Simulation summary

With DFT (PBE), we obtain for Pt2GeSi (Pmn21) an energy of formation of -0.56 eV per atom. Calculations on AgTaS3 (Cmcm) with PET-OMAD-S (machine-learned potential) yield an energy of formation of -0.75 eV per atom. Calculations on La2ThIr3Cd3 (Amm2) with PET-OMat-S (machine-learned potential) yield an energy of formation of -0.57 eV per atom. Calculations on ordered Zr0.5Ti0.5O2 (Pmma) with DFT (PBE) (remark: doubtful: it includes the strain energy of another functional's geometry) yield an energy of formation of -3.19 eV per atom. Measurements on ZrTiO4 (alloy, Pbcn) find a formation enthalpy of -2024 kJ/mol (298 K, oxide-melt solution calorimetry). Calculations on MgIn2TiN4 (P-6m2) with DFT (PBEsol) yield an energy of formation of -0.50 eV per atom. Calculations on Y2Sc2AlInN6 (Cm) with r2SCAN+rVV10 (remark: doubtful: it includes the strain energy of another functional's geometry) yield an energy of formation of -1.59 eV per atom. Calculations on Au2AgSn3 (P-6m2) with MACE-MPA-0 (machine-learned potential) yield an energy of formation of -0.12 eV per atom. Calculations on B2 ScAg (Pm-3m) with DFT (PBE) yield an energy of formation of -0.28 eV per atom. In experiments on ScAg (Pm-3m), the formation enthalpy is -52.5 kJ/mol. Calculations on Na4SbVAs4 (I222) with DFT (PBE) yield an energy of formation of -0.34 eV per atom. With PW91, we obtain for MnNbAs2 (P-3m1) (remark: doubtful: it includes the strain energy of another functional's geometry) an energy of formation of -0.40 eV per atom. Calculations on iridium oxide (P4_2/mnm) with DFT (PBE) (remark: doubtful: it includes the strain energy of another functional's geometry) yield an energy of formation of -0.78 eV per atom. In experiments on it, the formation enthalpy is -241.5 kJ/mol (298 K). With r2SCAN+D3(BJ), we obtain for aluminum antimonide (F-43m) an energy of formation of -0.22 eV per atom. When AlSb (F-43m) is measured, the formation enthalpy is -50.4 kJ/mol.